{"compound": "SnGeSe2", "space_group": "P4mm, #99", "method": "rVV10", "calculated band gap [eV]": 0.18}
{"compound": "SnSi2", "space_group": "Imm2, #44", "method": "r2SCAN meta-GGA", "calculated band gap [eV]": 0.46}
{"compound": "ZnSn5O6", "space_group": "Pmm2, #25", "system": "under uniaxial strain of -1% in the [010] direction", "method": "HSE06@PBE", "calculated band gap [eV]": 0.47}
{"compound": "SiGe11", "space_group": "P3m1", "system": "+1.5% uniaxial strain along [11-20], other dimensions held", "method": "DFT-LDA", "calculated band gap [eV]": 0.00}
{"compound": "α-silicon nitride", "system": "+2.4% strain along [0001], no Poisson relaxation", "method": "DFT (PBEsol)", "calculated band gap [eV]": 4.63, "observed": "unstrained Si3N4 (P31c): optical gap = 5.6 eV (powder, diffuse reflectance edge)"}
{"compound": "BST50", "space_group": "Cm, #8", "method": "HSE06 hybrid DFT", "calculated band gap [eV]": 3.61, "observed": "Ba0.5Sr0.5TiO3 (alloy, Pm-3m): optical gap = 3.96 eV (film)"}
{"compound": "SnTiBa2O6", "space_group": "Amm2, #38", "system": "under uniaxial strain of +2.4% in the [001] direction", "method": "HSEsol", "calculated band gap [eV]": 3.65}
{"compound": "WZ aluminum arsenide", "system": "ε_biax = -3% in the (0001) plane", "method": "GW (G₀W₀@PBE)", "calculated band gap [eV]": 2.10, "observed": "unstrained AlAs (F-43m): band gap = 2.16 eV (298 K)"}
{"compound": "L12 yttrium trialuminide", "method": "rSCAN", "calculated band gap [eV]": 0.00}
{"compound": "lanthanum hexaboride", "space_group": "Pm-3m, #221", "system": "pressurized to 4 GPa", "method": "DFT (PBEsol)", "calculated band gap [eV]": 0.00}
{"compound": "Zn5Sb", "space_group": "R32, #155", "method": "revPBE", "calculated band gap [eV]": 0.00}
{"compound": "zirconium titanate", "space_group": "I-4m2, #119", "system": "ε_biax = -0.8% in the (001) plane", "method": "HSE06 hybrid DFT", "calculated band gap [eV]": 3.68, "observed": "unstrained ZrTiO4 (alloy, Pbcn): band gap = 3.65 eV (diffuse reflectance at room temperature)"}
{"compound": "Ga2In3P3As2", "space_group": "R3m, #160", "system": "pressurized to 4 GPa", "method": "B3LYP", "calculated band gap [eV]": 1.38}
{"compound": "Bi2LaO4Br", "space_group": "P4/mmm, #123", "method": "PW91", "calculated band gap [eV]": 1.25}
{"compound": "Mo2NbSc", "space_group": "P2/m, #10", "method": "DFT (PBEsol)", "calculated band gap [eV]": 0.00}
{"compound": "TiMgS3", "space_group": "P1, #1", "method": "HSE06 hybrid DFT", "calculated band gap [eV]": 0.93}
{"compound": "PbSiGe2", "space_group": "P-4m2, #115", "system": "under uniaxial strain of -0.5% in the [110] direction", "method": "DFT (PBEsol)", "calculated band gap [eV]": 0.00}
{"compound": "CrAgP2Se6", "system": "two-dimensional (2D) nanosheet, +3.6% in-plane uniaxial strain perpendicular to the shortest lattice vector", "method": "HSE06 hybrid DFT", "calculated band gap [eV]": 1.75}
{"compound": "wurtzite zinc telluride", "space_group": "P63mc, #186", "method": "GW (G₀W₀@PBE)", "calculated band gap [eV]": 1.98, "observed": "ZnTe (P63mc): band gap = 2.3 eV (nanostructure, micro-photoluminescence of single nanowires at room temperature)"}
{"compound": "Sn2NiAg5", "space_group": "Pm, #6", "system": "ε_biax = +1% in the (100) plane", "method": "DFT (PBE)", "calculated band gap [eV]": 0.00}
{"compound": "InPbSi", "space_group": "P63/mmc", "system": "at 1 GPa", "method": "DFT (PBE)", "calculated band gap [eV]": 0.00}
{"compound": "InSc2YN4", "space_group": "P4mm, #99", "system": "ε_biax = -2.25% in the (001) plane", "method": "DFT (PBEsol)", "calculated band gap [eV]": 0.32}
{"compound": "LuYLa2O6", "space_group": "P3m1, #156", "system": "under uniaxial strain of +1.5% in the [11-20] direction", "method": "rSCAN", "calculated band gap [eV]": 3.88}
{"compound": "sodium niobate", "space_group": "Amm2, #38", "method": "HSE06@PBE", "calculated band gap [eV]": 3.95, "observed": "NaNbO3 (Pbcm): band gap = 3.78 eV (295 K, spectroscopic ellipsometry)"}